MnTe$_2$ (P$\bar{3}$m1) was studied in r2SCAN+rVV10, where its energy of formation equals -0.43 eV/atom. In the lab, MnTe2 (Pa-3) shows a formation enthalpy of -125 kJ/mol (at 298 K, from electromotive forces at 300–450 K). Na$_2$AuBi (Cmcm) was studied in BEEF-vdW, where its energy of formation equals -0.37 eV/atom. Ir$_6$Zn$_3$AlGa$_2$ (Immm) was studied in DFT (LDA) (remark: doubtful: it includes the strain energy of another functional's geometry), where its energy of formation equals -0.45 eV/atom. Ag$_2$CdGeS$_3$Se (Cm) was studied in DFT (LDA), where its energy of formation equals -0.35 eV/atom.